Simulation summary

Calculations on Er4Sb3 in I-43d with r2SCAN+rVV10 (remark: 4f moments left out) yield a net magnetic moment of 0.0 μB/atom.
With r²SCAN, we obtain for HfTiP in Pnma (remark: the magnetic order is undecided) a largest atomic moment of 0.13 μB, a magnetisation of 0.05 T, a size of the spin polarisation at Fermi level of 36 % and a lead of parallel spins over the best other order of 0.0 meV per magnetic atom.
Calculations on MnGe2Se4 in #62 with r²SCAN yield a bulk modulus of 30 GPa.
Calculations on BaAu11In in #12 with r²SCAN yield a net magnetic moment of 0.0 μB/atom.
Calculations on Sc4V23NiGe24 in C2 with r²SCAN yield a density of 6.71 g/cm³, an energy above competing phases of 17 meV/atom, a cohesive energy of 4.71 eV/atom and a states at Fermi level of 0.31 per eV per atom.
Calculations on the (010) Ga16Sn7TcO32 surface in #8 with r²SCAN (remark: perhaps lowered by a distortion) yield a surface energy of 0.8 J/m2.
With r2SCANh, we obtain for tephroite (manganese orthosilicate) a calculated least direct gap of 3.41 eV, a density of 4.18 g/cm³ and an energy above competing phases of -27 meV/atom. In experiments on it, the density is 4.1 g/cm³ (293 K).
Calculations on VNi15Al4 in R-3m (elements: metals) with r²SCAN yield an energy of the cheapest swap of two unlike atoms of -0.23 eV.
Calculations on Sc2MgCu3 in #123 with r²SCAN yield a shear modulus of 42 GPa and a Young's modulus of 109 GPa.
Calculations on BaAg2SiS4 in #23 with r²SCAN yield a binding energy of a hydrogen-like acceptor of 67.0 meV, an orbital radius of a hydrogen-like acceptor of 10.0 Å, a binding energy of a hydrogen-like donor of 39.2 meV, an orbital radius of a hydrogen-like donor of 16.8 Å and a static permittivity that screens a point charge of 11.0.
Calculations on a neutral vacant gallium site (VGa) in LaPd2Ga in #62 with r²SCAN yield a change of the net moment by a vacancy of 0.00 μB.
With r2SCAN+rVV10, we obtain for the (102) InSn2Bi surface in #59 a surface energy of 0.5 J/m2.
With G0W0@r2SCAN, we obtain for BiZn2VO6 in #2 a calculated excess of the least direct gap over the band gap by G0W0, before the exciton of 0.02 eV.
With r2SCAN+rVV10, we obtain for calcium metaniobate (CaNb2O6) in #225 a volume of 13 Å³/atom. Measurements on CaNb2O6 (Pbcn) find a volume of 12.41 Å³/atom (diffraction).
With r²SCAN, we obtain for Ca2BiScO6 in P21/c a formation energy of -2.7 eV/atom.
Calculations on CuNi2O4 in C2/m with r²SCAN yield a density of 6.00 g/cm³, an energy above competing phases of 81 meV/atom, a cohesive energy of 4.43 eV/atom and a states at Fermi level of 0.43 per eV per atom.